Calculated properties

## Y4Hf5N10 (R-3m)
DFT-PBEsol results
bulk modulus B0: 196 GPa

## Gd15TiSi8O40 (P1)
DFT (r2SCAN) results
bulk modulus B0: 134 GPa

## Y6Al4Zr6N9 (P-3m1)
DFT (r2SCAN) results
bulk modulus B0: 162 GPa

## ZrPd3 (P63/mmc)
DFT (r2SCAN) results
bulk modulus B0: 185 GPa

## Li2RhBi (F-43m)
r²SCAN+rVV10 results
bulk modulus B0: 81 GPa

## FeO(OH) (P-1)
r²SCAN+U results
bulk modulus B0: 88 GPa
expt.: FeO(OH) (phase not stated): bulk modulus 111 GPa

## Hf7N7Te3 (P-6m2)
DFT-PBEsol results
bulk modulus B0: 156 GPa

## Be9Zn3As4Te6 (C222)
DFT (r2SCAN) results
bulk modulus B0: 65 GPa

## CsGdOs4Si4 (P4/mmm)
DFT (r2SCAN) results
bulk modulus B0: 67 GPa

## Ni2In2Al (P-3m1)
DFT-PBEsol results
bulk modulus B0: 121 GPa

## Co3Mn4O14 (R3)
r²SCAN+U+rVV10 results
bulk modulus B0: 80 GPa

## BeSnN2 (Pna2_1)
r²SCAN+rVV10 results
bulk modulus B0: 172 GPa

## Li2Mg2Mo3O8 (Cm)
DFT-PBEsol results
bulk modulus B0: 161 GPa

## Ir2Si3S3 (R-3)
r²SCAN+rVV10 results
bulk modulus B0: 152 GPa

## Mn2In2O7 (Fd-3m)
DFT (r2SCAN) results
bulk modulus B0: 224 GPa
expt.: bulk modulus 240 GPa (powder, high-pressure X-ray diffraction)

## Ti25Pd27Sn26 (R3)
DFT (r2SCAN) results
bulk modulus B0: 130 GPa

## Na3Dy4Cu24PtO32 (Cm)
r²SCAN+U results
bulk modulus B0: 156 GPa

## zircon-type NbBO4
r²SCAN+rVV10 results
bulk modulus B0: 286 GPa

## MoAlSi (Fdd2)
DFT (r2SCAN) results
bulk modulus B0: 190 GPa

## CuInPb2 (Cmcm)
DFT (r2SCAN) results
bulk modulus B0: 50 GPa

## Hf3HgB4Bi (P3m1)
DFT-PBEsol results
bulk modulus B0: 115 GPa

## MgIr2O4 (Fd-3m)
DFT (r2SCAN) results
bulk modulus B0: 184 GPa

## Ca4MgSn3 (I4/mcm)
DFT (r2SCAN) results
bulk modulus B0: 40 GPa

## Rb7Pb4O12 (P-1)
DFT (r2SCAN) results
bulk modulus B0: 33 GPa